Calculated properties

At the SevenNet-l3i5 (machine-learned potential) level, Sr2AlTaO6 (P4/mmm) (+1.5% biaxial strain in the (001) plane, other dimensions held) shows a strain energy of 7.202 meV atom⁻¹ and a mean biaxial stress (tension positive) of 5.989 GPa.
According to DFT-PBE, fluorite calcium fluoride (ε_[110] = -1.5%, uniaxial) has a min. optical phonon freq. at Γ (imag. as negative) of 234.8 cm-1.
According to r²SCAN+rVV10, In4S3Te3 (C2/m, #12) has a heat of formation of -0.52 eV atom⁻¹.
At the DFT (r2SCAN) level, HfZrGe2O8 (P2, #3) (-1% isotropic strain within the (100) plane) shows an a of 5.459 Å, a b-axis length of 5.393 Å, a length of lattice vector c of 5.566 Å, a density of 6.218 g/cm3, a mean nearest-neighbour distance of 1.903 Å and a minimum distance from Hf to its nearest neighbors of 2.028 Å.
At the PBE+D3(BJ) level, gallium(III) arsenide (R-3m, #166) shows a mean atomic volume of 23.5 Å3/atom. Experimentally, GaAs (F-43m) has a volume of 22.59 Å³/atom (diffraction).
According to PBE0@PBE, Cs2HgO2 (I4/mmm) (-1% biaxial strain in the (001) plane) has a calculated E_g^dir of 4.348 eV.
According to DFT-PBEsol, HfZr2CrF12 (R-3m, #166) (+2.4% isotropic strain within the (0001) plane) (remark: doubtful) has a net magnetic moment μ of 0.28 μB per atom.
According to DFT-PBEsol, LaLuCO (R3m) (+3% uniaxial strain along [0001], other dimensions held) has a strain energy of 7.786 meV atom⁻¹ and a uniaxial tensile stress (negative in compression) of 5.387 GPa.
According to CHGNet 0.3.0 (machine-learned potential), GaAl3N4 (P3m1, #156) has a mean atomic volume of 10.9 Å3/atom.
At the PET-OMat-S (machine-learned potential) level, a two-dimensional (2D) nanosheet of CdTeMoO6 (uniaxial strain of -3% in the sheet plane, transverse to the shortest primitive vector) shows a strain energy of 0.402 meV atom⁻¹ and a 2D uniaxial stress σ (positive in tension) of -1.099 N/m.
At the DFT-PBE level, a two-dimensional (2D) nanosheet of Bi2GaSbTe6 shows a VBM depth below vacuum of 5.08 eV.
At the GFN1-xTB (tight binding) level, ZrSe2 (P63/mmc) (remark: doubtful: it relaxed to a cell whose proportions differ from the given one's by over 8%) shows a mean atomic volume of 23.9 Å3/atom.
According to PET-OMat-S (machine-learned potential), CsCeO2 (P4/mmm, #123) (+2% strain along the [001] axis, no transverse cell relaxation) has a strain energy of 1.159 meV atom⁻¹ and a uniaxial tensile stress (negative in compression) of 0.684 GPa.
According to DFT-PBE, NbRu3O8 (Cmmm, #65) (ε_[100] = -4.5%, uniaxial) has a DOS within ~0.4 eV of E_F of 0.583 states/eV per atom, a strain energy of 15.05 meV atom⁻¹ and a uniaxial tensile stress (negative in compression) of -10.41 GPa.
According to HSE06@PBE, Y2GeSiO7 (Cm, #8) (+2% isotropic strain within the (001) plane) has a calculated band gap of 6.14 eV.
According to MACE-MPA-0 (machine-learned potential), In2B2N3As (P-6m2) (remark: doubtful: it includes the strain energy of another functional's geometry) has a heat of formation of 0.60 eV atom⁻¹.